When SrPd2P2 [I4/mmm] is calculated with r2SCAN, the cell volume per atom is 17.6 Å³ per atom. Experiment gives it a volume of 17.48 Å³/atom (diffraction).
When Ti2Ni3 [C2/m] is calculated with MACE-MPA-0 (machine-learned potential), the cell volume per atom is 12.8 Å³ per atom.
We ran r2SCAN on GaAl2BAs4 [R3m] and found that its E_form is -0.30 eV per atom.
When Co2PtNiAlSi [I212121] is calculated with PBEsol, the mean nearest-neighbour (NN) distance of aluminum for a coordination number of 8 is 2.388 angstrom.
We ran r2SCAN on CaNiSi2 [R-3m] and found that its min. optical phonon freq. at Γ (imag. as negative) is 134.8 cm-1, its phonon resistivity ρ_ph perpendicular to c at T = 300 K is 11.43 uOhm cm, its c-axis electron-phonon resistivity at 300 K is 24.39 uOhm cm, its total EPC strength λ is 0.292 and its electron mean free path (EMFP) at 300 K is 11.80 nm.
When Ba2SiGeO6 [Fm-3m] is calculated with PBEsol (remark: doubtful: the gap is so narrow that the bands may be inverted), the CBM effective mass is 0.10 m_0.
We ran PET-OMat-S (machine-learned potential) on ZnSnSbBi [R3m] and found that its E_form is 0.05 eV per atom.
When TaPd6Zn [P4/mmm] is calculated with HSE06, the computed band gap E_g is 0.00 eV.
We ran r2SCAN on LiSr2AgO4 [P4/mmm] and found that its CBM effective mass is 1.02 m_0.
We ran LDA on Li2SiSe2S [Cc] (remark: doubtful: it includes the strain energy of another functional's geometry) and found that its E_form is -0.96 eV per atom.
When Cs2MnCl4Br2 [I4/mmm] is calculated with BLYP, the total magnetic moment per atom is 0.33 μ_B/atom.
When PtNi2Si4 [R-3m] (at a pressure of 3 GPa) is calculated with r²SCAN+rVV10, the cell volume per atom is 13.3 Å³ per atom.
We ran vdW-DF-cx on Na2AuBr [Fm-3m] and found that its E_form is -0.90 eV per atom.
We ran r²SCAN+D3(BJ) on HfTi3S3Se5 [Pm] and found that its E_form is -1.47 eV per atom.
When Ba2TiSnO6 [Fm-3m] is calculated with HSE06, the computed band gap E_g is 4.58 eV.
We ran HSE06+D3 on tellurium disulfide (TeS2) [R-3m] (under biaxial strain of -2% in the (0001) plane) and found that its cell volume per atom is 24.5 Å³ per atom.
We ran PBEsol on FePSe [Pmn21] and found that its DOS within ~0.2 eV of E_F is 0.472 states/eV per atom, its spin polarization P close to the Fermi level is -60.74 %, its Voigt–Reuss–Hill shear modulus is 114.5 GPa, its E_Hill is 275.2 GPa, its largest local spin magnetic moment μ_spin is 0.671 μ_B and its Poisson's ratio (Voigt–Reuss–Hill average) is 0.201.
We ran r2SCAN on TiCu5 [Cmmm] and found that its density ρ is 8.194 g/cc, its average distance from each atom to its closest neighbor is 2.538 angstrom, its a-axis length is 3.772 angstrom, its lattice parameter b is 10.85 angstrom, its cell length c is 3.620 angstrom and its Cu-site bond length averaged over the 12 nearest neighbours is 2.593 angstrom.
We ran r2SCAN on MgSc2In [Fm-3m] and found that its total EPC strength λ is 0.165 and its electron mean free path (EMFP) at 300 K is 7.939 nm.
We ran r²SCAN+rVV10 on 2H-cadmium(II) iodide (remark: without LO-TO splitting) and found that its top zone-centre optical mode is 135 cm-1.
When ordered LuGaSi0.5Ge1.5O7 [C2/m] is calculated with r²SCAN+D3(BJ), the hole effective mass (harmonic mean over directions) is 1.562 m_0 and the highest Gamma-point phonon wavenumber of the calculated cell is 901.5 cm-1.
When SrRu2O6 [P-31m] ((10-10) in-plane biaxial strain of +1.6%, no out-of-plane cell relaxation) is calculated with r2SCAN, the average distance from each atom to its closest neighbor is 2.005 angstrom, the shortest bond length from O to its first coordination sphere is 1.933 angstrom and the first-shell O bond distance (max.) is 1.942 angstrom.
We ran r2SCAN on ordered Mg2Ge0.5Si0.5O4 [P3m1] and found that its E_form is -2.75 eV per atom.
We ran HSE06 on TiZrSnSe6 [R3] (in the HfZrSnSe6 lattice) and found that its computed band gap E_g is 0.50 eV.